First-principles data

| formula | symmetry | system | functional | result | expt. |
|---|---|---|---|---|---|
| SnAgF6 | P-1 | - | r2SCAN | unit cell dimension c 5.673 Å; crystallographic density Dx 4.829 g cm⁻³; average nearest-neighbor distance ⟨dNN⟩ 1.991 Å; shortest Sn nearest-neighbour distance 1.934 Å; distance from tin to the furthest atom in its first coordination sphere 2.002 Å | a = 5.204, b = 5.253, c = 5.632 Å (powder, on the paper's own axes) |
| Ba2SeH2 | I4/mmm | -0.5% biaxial strain in the (100) plane | HSE06 | unit cell dimension c 13.77 Å; crystallographic density Dx 4.910 g cm⁻³; average nearest-neighbor distance ⟨dNN⟩ 2.797 Å; shortest Ba nearest-neighbour distance 2.625 Å; distance from barium to the furthest atom in its first coordination sphere 2.630 Å; strain perpendicular to the (100) plane 0.189 % | - |
| stannite ZnCu2SiTe4 | I-42m | (100) biaxial strain, ε = +1.2% | r2SCAN | unit cell dimension c 12.04 Å; crystallographic density Dx 5.649 g cm⁻³; average nearest-neighbor distance ⟨dNN⟩ 2.580 Å; shortest Te nearest-neighbour distance 2.565 Å; distance from tellurium to the furthest atom in its first coordination sphere 2.681 Å; strain perpendicular to the (100) plane -1.327 % | unstrained ZnCu2SiTe4 (stannite, I-42m): density = 5.77 g/cm³ (300 K, X-ray); unstrained ZnCu2SiTe4 (tetragonal, I-42m): a = 5.961, c = 11.789 Å |
| MoGeO2 | R-3m | ε_[11-20] = -3%, uniaxial | r2SCAN | unit cell dimension c 20.78 Å; crystallographic density Dx 7.196 g cm⁻³; average nearest-neighbor distance ⟨dNN⟩ 2.102 Å; shortest O nearest-neighbour distance 2.100 Å; distance from oxygen to the furthest atom in its first coordination sphere 2.109 Å; mean transverse strain ε_trans 0.695 % | - |